[GGA-PBEsol] TaW2CN2 in Cm (remark: without LO-TO splitting): highest optical phonon frequency at Γ = 684 cm-1
[GGA-PBEsol] SbAsN6 in R3, +1.5% uniaxial deformation along [11-20], cell otherwise fixed: theoretical VBM–CBM gap = 0.70 eV
[r2SCAN meta-GGA] CsGaSbH in P3m1: mass density = 4.741 g/cm3, average nearest-neighbor distance ⟨dNN⟩ = 2.195 angstrom, lattice parameter a = 4.439 angstrom, unit cell dimension c = 6.679 angstrom, average distance from the Sb site to its 3 nearest neighbors = 2.704 angstrom
[DFT-LDA] LiF in Fm-3m, under biaxial strain of +1.6% in the (110) plane: theoretical smallest direct gap = 9.005 eV; vs experimental value: unstrained LiF (Fm-3m): optical gap = 12.6 eV (lowest exciton)
[HSE06 hybrid DFT] LaNiSb in P6_3/mmc: DOS within ~0.2 eV of EF = 0.250 states/eV per atom
[HSE06 hybrid DFT] Ga3AlP3N in Pmm2: theoretical VBM–CBM gap = 0.65 eV
[HSE06 hybrid DFT] Y3Mg2In in P4/mmm, using the Y3Ag2In cell parameters: DOS within ~0.2 eV of EF = 0.664 states/eV per atom
[GGA-PBEsol] Al4PAs2Sb in R3m, +2% [0001] uniaxial strain (remark: without LO-TO splitting): highest optical phonon frequency at Γ = 411 cm-1
[MS2] Y2PtO2 in I4/mmm (remark: doubtful: it includes the strain energy of another functional's geometry): enthalpy of formation = -2.66 eV atom⁻¹
[TASK] MgZnTe2 in P-4m2, under biaxial strain of -1.5% in the (001) plane: theoretical VBM–CBM gap = 3.21 eV
[r2SCAN meta-GGA] Ga2Al2P3Sb in C2 (remark: without LO-TO splitting): highest optical phonon frequency at Γ = 434 cm-1
[r2SCAN meta-GGA] Ir2RhZn in I-4m2: ρ(300 K) = 9.9 μΩ cm
[GGA-PBEsol] TaN in Cmcm: electron-phonon coupling strength λ = 0.418, electron MFP at 300 K = 10.63 nm
[HISS] Be2Cd2S3Se in P3m1: theoretical VBM–CBM gap = 2.44 eV
[HSE06+D3] SeS in P1, +3% biaxial strain in the (010) plane, other dimensions held: lowest optical-branch frequency at the BZ center (negative for an imaginary mode) = 51.36 cm-1
[HSEsol] TiMnRhSn in F-43m: theoretical VBM–CBM gap = 0.77 eV